Calculated properties

| formula | space group | case | functional | remark | result | experiment |
|---|---|---|---|---|---|---|
| reidite (ZrSiO₄) | - | - | PBEsol | - | volume per atom 9.8 Å³ per atom | volume 10.09 Å³/atom (diffraction) |
| C₂₄H₅₆BiI₉N₄ | P-1, no. 2 | ε_[010] = +3%, uniaxial | HLE16 | - | hole effective mass (harmonic mean over directions) 4.619 mₑ | - |
| 1T-NbSe₂ | - | ε_[1-100] = +1.2%, uniaxial | GFN1-xTB (tight binding) | - | volume per atom 17.3 Å³ per atom | unstrained NbSe2 (P-6m2): volume 21.56 Å³/atom (diffraction) |
| VRhCoIr intermetallic | Pmmm, no. 47 | -1.6% (001) biaxial strain | r2SCAN | doubtful | strain energy per atom 11.27 meV/atom | - |
| PbCd₂SnTe₄ (lead cadmium tin telluride) | Pmmm, no. 47 | - | mBEEF | - | near-Fermi-level density of states (DOS, window half-width ≈ 0.2 eV) 0.169 states/eV per atom | - |
| Cs₂SnCl₄I₂ | I4/mmm, no. 139 | - | BEEF-vdW | - | volume per atom 40.0 Å³ per atom | - |
| CuO2F | C2221 | - | r2SCAN | - | near-Fermi-level density of states (DOS, window half-width ≈ 0.2 eV) 0.145 states/eV per atom | - |
| Hf₂TeSH₂Br₂ | Pm, no. 6 | - | MGGAC | - | strong-absorption onset (α = 10 μm⁻¹) 2.485 eV; R(589 nm) 24.88 %; RI at 589 nm 2.990; Im(ñ) at 589 nm 0.009; RI at 193 nm 2.027; Im(ñ) at 193 nm 1.564 | - |
| Ag2Cu3 | R-3m | - | HSE06 | - | enthalpy of formation 0.09 eV/atom | - |
| Pd3Co2In2 | C2/m | - | PBEsol | - | density 10.63 g cm⁻³; average nearest-neighbour interatomic distance 2.538 Å; a 8.479 Å; cell length b 4.076 Å; c lattice constant 6.110 Å; lattice angle β of the conventional cell 99.46 ° | - |
| Al₂GaP₂As | Imm2, no. 44 | - | HSE06@PBE | - | theoretical E_gap 2.12 eV | - |
| Pd₂PtCd₂O₈ (palladium platinum cadmium oxide) | C2/m, no. 12 | - | PBEsol | doubtful | electron effective mass 1.12 mₑ | - |
| Hf2WS2Se4 | Cm | - | r2SCAN-L | - | near-Fermi-level density of states (DOS, window half-width ≈ 0.2 eV) 0.499 states/eV per atom | - |
| SrCa₃S₄ (strontium calcium sulfide) | Cmmm, no. 65 | - | PET-OMat-S (machine-learned potential) | - | B0 55 GPa | - |
| Cu₂Co₂In₃Sn intermetallic | Pmm2, no. 25 | - | MACE-MPA-0 (machine-learned potential) | without LO-TO splitting | top zone-centre optical mode 202 1/cm | - |
| NiTe₂ (nickel telluride) | P6₃/mmc, no. 194 | - | r2SCAN+rVV10 | - | near-Fermi-level density of states (DOS, window half-width ≈ 0.2 eV) 0.528 states/eV per atom; total-energy difference E − E_R-3m 76.70 meV/atom | - |